Computed values

trigonal CrMo4N6V (space group P3m1) by PBE => density 8.272 g/cm³, mean distance to the nearest neighbour 2.122 Å, lattice constant a 2.824 Å, lattice constant c 16.59 Å, mean distance from the V site to its 6 nearest neighbours 2.075 Å
cubic ordered InSb0.25P0.75 (space group P-43m), +2.4% equibiaxial strain in (001) by PET-OMat-S (machine-learned potential) (remark: without LO-TO splitting) => highest zone-center phonon frequency 275 cm-1
orthorhombic HfN4Ti2Zr (space group Pmmm), +0.8% equibiaxial strain in (010) by PBEsol => density of states within about 0.2 eV of the Fermi level 0.403 states/eV per atom, energy relative to the unstrained cell 2.623 meV/atom, mean in-plane stress, positive in tension 4.885 GPa
InB5N6 (space group P-62m) by r2SCAN+D3(BJ) (remark: doubtful) => mean electron effective mass 1.05 m_e
tetragonal Co2Mo2Ni (space group I4/mmm) by LDA => calculated band gap 0.00 eV
hexagonal copper monoxide (CuO) (space group P63mc) by LDA => volume 10.5 Å³/atom; vs measured: CuO (C2/c): volume = 10.13 Å³/atom (diffraction)
trigonal As2BaHgSr (space group P3m1), +1.5% axial strain in the [1-100] direction by PBEsol => mean transverse strain -0.589 %
cubic zirconium(IV) oxide by HSE06 => calculated band gap 5.06 eV; vs measured: band gap = 5.8 eV (cubic fluorite, indirect)
trigonal ordered InP0.5As0.5 (space group P3m1) by PET-OMat-S (machine-learned potential) => lowest optical phonon at the zone centre (negative if imaginary) 45.68 cm⁻¹
rhombohedral lanthanum lutetium oxide (LaLuO3) (space group R-3c), P = 4 GPa by PBE0@PBE => calculated band gap 7.12 eV; vs measured: LaLuO3 (perovskite, Pnma) at ambient pressure: optical gap = 5.6 eV
hexagonal BiCu3P (space group P-6m2) by PET-MAD-S 1.6 (machine-learned potential) => volume 19.5 Å³/atom
SmSbTe (space group P4/nmm), +1.5% shear strain between [110] and [001] by PET-OMat-S (machine-learned potential) => energy relative to the unstrained cell 0.589 meV/atom, shear stress 0.434 GPa
orthorhombic HfNb2O9Pb3 (space group Cmmm), (001) biaxial strain, ε_∥ = +2.4%, ε_⊥ = 0 by PBE => density of states within about 0.4 eV of the Fermi level 0.316 states/eV per atom, mean in-plane stress, positive in tension 8.318 GPa
tetragonal zirconium silicon sulfide (ZrSiS) (space group P4/nmm) by MACE-MPA-0 (machine-learned potential) => elastic constant C44 109.3 GPa, Poisson's ratio (Hill average) 0.196, longitudinal speed of sound in a polycrystal 7.641 km/s, transverse speed of sound in a polycrystal 4.698 km/s, elastic Debye temperature 602.5 K
ReO3-type tungstia, (001) biaxial strain, ε_∥ = +2%, ε_⊥ = 0 by PET-OMAD-S (machine-learned potential) => energy relative to the unstrained cell 21.10 meV/atom, mean in-plane stress, positive in tension 11.61 GPa
rhombohedral ordered Sn0.25Si0.75 (space group R3m), uniaxially strained by +1.5% along [11-20], zero transverse strain by GFN1-xTB (tight binding) => energy relative to the unstrained cell 1.932 meV/atom, uniaxial stress, positive in tension 1.701 GPa
hexagonal GeTi (space group P63mc), at the lattice parameters of SnGe by PBE (remark: doubtful) => hole mass (harmonic mean over directions) 1.225 m_e
rhombohedral Al2CoCu2 (space group R3m) by PBEsol => density of states within about 0.2 eV of the Fermi level 0.678 states/eV per atom, spin polarisation near the Fermi level -36.57 %, largest spin moment on one atom 0.911 μB
tetragonal strontium lanthanum gallate (SrLaGaO4) (space group I4mm), +1% axial strain in the [110] direction by PBEsol => mean electron effective mass 0.65 m_e
monoclinic Al2CdHgIn2O8 (space group Pm), -2.4% equibiaxial strain in (001) by PET-OMAD-S (machine-learned potential) => volume 12.0 Å³/atom
LaThRu6B4 (space group P6/mmm), -3% biaxial strain in the (10-10) plane, other dimensions held by PBEsol => density of states within about 0.4 eV of the Fermi level 0.651 states/eV per atom, energy relative to the unstrained cell 43.91 meV/atom, mean in-plane stress, positive in tension -19.06 GPa
Mn2Fe3 (space group Fmmm) by PBEsol => volume 10.7 Å³/atom
trigonal CrN3NbTi (space group P-3m1) by RPBE => density of states within about 0.4 eV of the Fermi level 0.432 states/eV per atom, spin polarisation near the Fermi level -1.33 %, largest spin moment on one atom 2.296 μB
rock-salt CsF (space group Fm-3m), at 1 GPa by r2SCAN => mean electron effective mass 0.58 m_e
hexagonal Br2MoP2W (space group P-6m2) by PBE+D3(BJ) => lattice constant a 3.195 Å, lattice constant c 12.18 Å, density 7.733 g/cm³, mean distance to the nearest neighbour 2.538 Å, shortest distance from Br to its first shell of neighbours 2.630 Å, longest distance from Br to its first shell of neighbours 2.630 Å
NaCuAlS3 (space group Imm2) by PBE => volume 18.2 Å³/atom
D022 tantalum trialuminide, +1% axial strain in the [001] direction by PBE => calculated band gap 0.00 eV; vs measured: unstrained TaAl3 (I4/mmm): band gap = 0 eV (metallic, no gap)
monoclinic Bi4F3N3 (space group C2/m) by PBE => formation energy -0.65 eV/atom
tetragonal O6SnSrTi2 (space group P4/mmm) by HSE06 => calculated smallest direct gap 2.661 eV
orthorhombic CuPdSn8 (space group C222), -2.4% axial strain in the [100] direction by PBE+SOC => density of states within about 0.2 eV of the Fermi level 0.394 states/eV per atom
rhombohedral Al2As4In3Sb (space group R3m) by PBE => lattice constant a 4.303 Å, lattice constant c 53.06 Å, density 4.801 g/cm³, mean distance to the nearest neighbour 2.602 Å
trigonal Al4BN6Sc (space group P3m1), at the lattice parameters of GaAl4BN6 by PBE => mean electron effective mass 1.30 m_e